DFT results

Task: estimate the GGA-PBEsol result for the (010) surface of NbMoAl6 (C2/m) (3.9 Å film).
Answer: E_surf 2.10 J m⁻²

Q: What does r2SCAN-L give for Ga6Al2N5As3 (P1)?
A: The average DOS within approximately ±0.4 eV of the Fermi level is 0.048 states/eV per atom.

Task: estimate the r²SCAN result for orthorhombic FeS₂.
Answer: length of lattice vector a 4.428 Å, length of lattice vector b 5.401 Å, unit cell dimension c 3.380 Å, D_calc 4.929 g/cm³, average nearest-neighbor distance ⟨d_NN⟩ 2.213 Å and closest atom–atom distance 2.205 Å
Experimentally, it has a = 4.447, b = 5.429, c = 3.385 Å (marcasite, single crystal, 160 K, Pnnm setting, single-crystal X-ray diffraction, on the paper's own axes) and a density of 4.87 g/cm³ (orthorhombic).

Task: estimate the HSE12s result for neutral V_I in a sheet of InYI₆ (32-site supercell).
Answer: VBM depth below vacuum 5.45 eV

Task: estimate the optB88-vdW result for Nb substituting for Te (site 2 of 2) in Ag2Te2O7 (Imma) (1 in 8).
Answer: average DOS within approximately ±0.4 eV of the Fermi level 0.331 states/eV per atom

Task: estimate the DFT-LDA result for a free-standing 2D crystal of monoclinic InBi₃Sb₂Te₉ (Cm, no. 8) (1-layer) (remark: doubtful).
Answer: electron band mass 0.65 m0

Q: What does vdW-DF-cx give for a (101̄0)-oriented surface of hexagonal Al₃PAs₂ (P6₃mc, no. 186) (film thickness 6.9 Å) (remark: doubtful: it includes the strain energy of another functional's geometry)?
A: The E_surf is 0.86 J m⁻².

Q: What does r²SCAN give for P_N (next to 3 Mg, 1 Ti and 2 Zr) in monoclinic TiZrMg₂N₄ (P2/m, no. 10) (1/16 substitution) (remark: doubtful)?
A: The energy of substitution is 3.57 eV.